Calculated properties

| crystal | symmetry | case | functional | remark | result | observed |
|---|---|---|---|---|---|---|
| Al2In2N3P | Pmm2, orthorhombic | substitutional Mg on the Al site (Mg_Al) (next to 2 N), 1 out of 8 | optB88-vdW | doubtful: it includes the strain energy of another functional's geometry | substitution energy 0.40 eV | - |
| alpha-WSi2(001) surface | - | 15.6-Å-thick slab | r2SCAN+SOC | - | DOS near EF (about ±0.2 eV) 0.270 states/eV per atom | - |
| NiCo2Si6 | P-3m1, trigonal | substitutional Zn on the Si site (Zn_Si) (next to 4 Co), 1 out of 24 | optB88-vdW | doubtful: it includes the strain energy of another functional's geometry | substitution energy 0.75 eV | - |
| GaTh2 | I4/mcm, tetragonal | substitutional Si on the Ga site (Si_Ga), 1 out of 8 | DFT-PBEsol | - | substitution energy -0.48 eV | - |
| BN | P-6m2, hexagonal | free-standing 2D crystal, 2L | r2SCAN+rVV10 | doubtful | electron affinity (EA) 1.02 eV | BN (cubic, F-43m): electron affinity = -0.3 eV |
| β-ZrNCl | - | free-standing 2D crystal, 2L | vdW-DF-cx | - | calculated band gap 1.81 eV | bulk ZrNCl (R-3m): band gap = 2.5 eV |
| SnGeS4 | I41/a, tetragonal | substitutional Sb on the Ge site (Sb_Ge), 1 out of 10 | PBE0 | - | maximum spin magnetic moment on a single atom 0.127 μB | - |
| Zn3MgO4(010) surface | Amm2, orthorhombic | 11.9-Å-thick slab | DFT (LDA) | - | electron affinity (EA) 6.05 eV | - |
| MoTe2 | P21/m | - | r2SCAN+D3(BJ) | - | DOS near EF (about ±0.4 eV) 0.304 states/eV per atom | - |
| ZnCd2Te3 | Cm, monoclinic | substitutional Ag on the Zn site (Ag_Zn), 1 out of 5 | DFT-PBEsol | - | substitution energy 1.18 eV | - |
| Li2CO3 | P21/m, monoclinic | - | SevenNet-0 (machine-learned potential) | - | volume 10.9 Å³/atom | Li2CO3 (C2/c): volume = 9.88 Å³/atom (diffraction) |
| Al3PAs2 | Imm2, orthorhombic | neutral antisite As on the P sublattice (As_P), 30-site supercell | DFT-r2SCAN | - | average nearest-neighbor outward relaxation at the defect site 0.061 angstrom; maximum displacement of a host atom from its unrelaxed position 0.063 angstrom | - |
| L11 CuNi(10-10) surface | - | 4.3-Å-thick slab | EAM (force field) | - | surface energy γ 1.82 J/m2 | - |
| NbTa3O10 | Pmm2, orthorhombic | - | HSEsol | - | calculated maximum bandgap in the neighbourhood of the Fermi energy 3.077 eV; calculated energy gap between occupied and unoccupied states 3.077 eV | - |
| Mn2NiPd3Ge3 | Amm2 | - | AM05 | doubtful: the cell and its end members may not have kept one structure | formation energy referenced to the P-62m phases of MnPdGe and NiPdGe 29.11 meV atom⁻¹ | - |
| AlGaScN3(010) surface | Imm2, orthorhombic | 4.4-Å-thick slab | PET-OMat-S (machine-learned potential) | - | surface energy γ 0.87 J/m2 | - |